When rhombohedral BiAs3S2Te4 [R3m] is calculated with rVV10 (remark: without LO-TO splitting), the highest zone-center phonon is 220 cm⁻¹.
We ran SCAN+rVV10 on monoclinic CdGe2ZnO4 [Pm] and found that its electron effective mass is 0.60 electron masses.
We ran r²SCAN on trigonal Pt9Al2Ga [P-3m1] and found that its density of states within about 0.4 eV of the Fermi level is 0.575 states/eV per atom, its highest zone-centre vibration of the computed cell is 234.9 cm⁻¹ and its energy of mixing from Pt3Al and Pt3Ga in the Pm-3m structure is 0.393 meV/atom.
When ZrTiAg [I4mm] is calculated with PBEsol, the lowest optical phonon at the zone centre (negative if imaginary) is 124.9 cm⁻¹.
We ran HISS+SOC on orthorhombic Pb2HfTiO6 [Imm2] (under 8 GPa pressure) and found that its lowest optical phonon at the zone centre (negative if imaginary) is 55.08 cm⁻¹.
When H2CdO2 [Cm] (+3% biaxial strain in the (001) plane) is calculated with BEEF-vdW, the volume is 11.1 Å³ per atom. In the lab, unstrained H2CdO2 (Cm) shows a volume of 9.85 Å³/atom (diffraction).
We ran PBEsol on Ga2Al2As3Sb [R3m] and found that its elastic constant C44 is 33.02 GPa, its Poisson's ratio (Hill average) is 0.260, its Vickers hardness (empirical estimate) is 5.609 GPa, its longitudinal speed of sound in a polycrystal is 4.974 km/s, its transverse speed of sound in a polycrystal is 2.832 km/s and its elastic Debye temperature is 324.0 K.
We ran r²SCAN-L on cubic PdCu4Bi [F-43m] and found that its density of states within about 0.2 eV of the Fermi level is 0.408 states/eV per atom.
When tetragonal Ti2MoSn [P4/mmm] is calculated with MS-B86bl, the density of states within about 0.2 eV of the Fermi level is 0.593 states/eV per atom and the mean Fermi velocity is 3.224 10⁵ m/s.
We ran PBEsol on trigonal Cu2HfAs2 [P-3m1] and found that its bulk modulus is 127 GPa.
We ran LDA on tetragonal SrGa3Al4 [P4/mmm] and found that its volume is 19.6 Å³ per atom.
We ran r²SCAN on LiCuGa2Se4 [I-42m] (+1% uniaxial strain along [100]) and found that its calculated band gap is 0.85 eV.